| crystal | space group | case | lab value | functional | remark | result |
|---|---|---|---|---|---|---|
| Pb6S3SeTe2 | C2/m | -0.5% biaxial strain in the (100) plane | - | DFT (PBE) | doubtful | hole mass (harmonic mean over directions) 0.137 m_e |
| Ge2SbTe2I3 | Cmcm | - | - | DFT-LDA | - | density of states within about 0.4 eV of the Fermi level 0.162 states/eV per atom |
| InGa4AlAs6 | P3m1 | -1.5% uniaxial strain along [0001] | - | PET-OMat-S (machine-learned potential) | - | volume 24 Å³/atom |
| NaCuCdTe2 | P-4m2 | - | - | DFT (PBEsol) | doubtful: the gap is so narrow that the bands may be inverted | hole mass (harmonic mean over directions) 0.126 m_e |
| NiGe | P6/mmm | - | NiGe (Pnma): volume 13.40 Å³/atom (diffraction) | AM05 | - | volume 14 Å³/atom |
| W2Mo5 | C2/m | -1.5% uniaxial strain along [001], other dimensions held | - | DFT (PBEsol) | - | mean distance to the nearest neighbour 2.684 Å; shortest distance from Mo to its first shell of neighbours 2.683 Å; longest distance from Mo to its first shell of neighbours 2.723 Å |
| 1T-HfSe2 | - | - | smallest direct gap 2.02 eV (1T, reflectivity) | B3LYP | - | calculated smallest direct gap 2.747 eV |
| Ta2Cu | P4/mmm | - | - | revPBE | doubtful: it includes the strain energy of another functional's geometry | formation energy 0.7 eV/atom |
| GeC | P3m1 | - | - | DFT (PBEsol) | - | lowest optical phonon at the zone centre (negative if imaginary) 101.8 cm⁻¹ |
| LiGaTe2 | - | 2D slab | - | PBE+D3 | doubtful | work function 5.3 eV |
| TiPtSi | Pnma | +3% biaxial strain in the (001) plane | - | DFT (PBEsol) | - | energy relative to the unstrained cell 26.58 meV/atom; mean in-plane stress, positive in tension 9.506 GPa |
| YTaCu2Si4 | P4mm | +2.4% biaxial strain in the (110) plane, other dimensions held | - | DFT (PBEsol) | - | density of states within about 0.2 eV of the Fermi level 0.283 states/eV per atom; energy relative to the unstrained cell 16.32 meV/atom; mean in-plane stress, positive in tension 6.716 GPa |
| ordered Hf0.25Zr0.75O2 | P-4m2 | - | - | PBEsol+SOC | - | calculated band gap 4.1 eV |
| L10 NiFe | P4/mmm | -1.5% biaxial strain in the (001) plane | - | DFT (PBEsol) | - | strain normal to the (001) plane 1.507 % |
| Sn3Ge4Te7 | C2/m | -1.5% biaxial strain in the (010) plane | - | r2SCAN meta-GGA | - | volume 28 Å³/atom |
| BaCaAu2Si2 | Pmm2 | - | - | DFT (PBEsol) | - | formation energy -0.6 eV/atom |
| In2PAs | Pmn21 | -1% uniaxial strain along [100] | - | GFN1-xTB (tight binding) | - | volume 27 Å³/atom |
| TiBiFe2O6 | R3 | -0.8% uniaxial strain along [0001] | - | DFT (PBEsol) | - | lattice constant a 5.280 Å; lattice constant c 13.94 Å; density 6.872 g/cm³; mean distance to the nearest neighbour 1.985 Å; shortest distance from Fe to its first shell of neighbours 1.951 Å; longest distance from Fe to its first shell of neighbours 2.149 Å |
| Co6PdNi | Pm | - | - | DFT (PBE) | doubtful: it includes the strain energy of another functional's geometry | formation energy 0.1 eV/atom |
| TiGeO4 | Cmmm | - | - | DFT (PBEsol) | - | volume 10 Å³/atom |
| Fe3PtNi3 | R3m | +2.4% biaxial strain in the (0001) plane, other dimensions held | - | PET-OMat-S (machine-learned potential) | - | energy relative to the unstrained cell 17.42 meV/atom; mean in-plane stress, positive in tension 8.990 GPa |
| TiN | I4/mmm | - | TiN (cubic, Fm-3m): density 5.4 g/cm³ (293 K) | PBE+D3(BJ) | - | density 4.634 g/cm³; mean distance to the nearest neighbour 2.053 Å; lattice constant a 2.903 Å; lattice constant c 10.52 Å; mean distance from the Ti site to its 4 nearest neighbours 2.053 Å |
| InGa2AlAs4 | Pm | - | - | GW (G0W0@PBE) | - | calculated smallest direct gap 1.255 eV |
| MoB2 | P63/mmc | +1.5% biaxial strain in the (11-20) plane | unstrained MoB2 (AlB2 type, P6/mmm): density 7780 kg/m³ | DFT (PBEsol) | - | lattice constant a 2.931 Å; lattice constant c 7.812 Å; density 6.797 g/cm³; mean distance to the nearest neighbour 1.956 Å; shortest distance from Mo to its first shell of neighbours 2.273 Å; longest distance from Mo to its first shell of neighbours 2.349 Å |
| Ba2InTaO6 | P4/mmm | - | - | r2SCAN meta-GGA | doubtful | mean electron effective mass 0.49 m_e |
| CsCl-type ScRu | - | +3% uniaxial strain along [110] | - | DFT (PBE) | - | density of states within about 0.2 eV of the Fermi level 0.948 states/eV per atom; mean Fermi velocity 5.019 10⁵ m/s; energy relative to the unstrained cell 6.100 meV/atom; uniaxial stress, positive in tension 3.810 GPa |
| Y4P2S3 | P-6m2 | - | - | MACE-MPA-0 (machine-learned potential) | - | formation energy -1.5 eV/atom |
| Co3NiGeSi3 | R3 | +1% biaxial strain in the (0001) plane | - | DFT (PBE) | - | density of states within about 0.2 eV of the Fermi level 0.396 states/eV per atom |
| Ag2Cd | I4/mmm | - | - | DFT (PBE) | - | density of states within about 0.2 eV of the Fermi level 0.283 states/eV per atom |
| MgMn | Pm-3m | - | - | WC | not the ground state | density of states within about 0.2 eV of the Fermi level 0.671 states/eV per atom; mean Fermi velocity 2.735 10⁵ m/s; spin polarisation near the Fermi level -24.81 %; largest spin moment on one atom 2.919 μB |
| HfZrTa2O8 | Pm | -4.5% uniaxial strain along [100] | - | PET-MAD-S 1.6 (machine-learned potential) | - | volume 11 Å³/atom |
| La2TiRuO6 | P4/mmm | - | - | MACE-MPA-0 (machine-learned potential) | - | lowest optical phonon at the zone centre (negative if imaginary) -126.2 cm⁻¹ |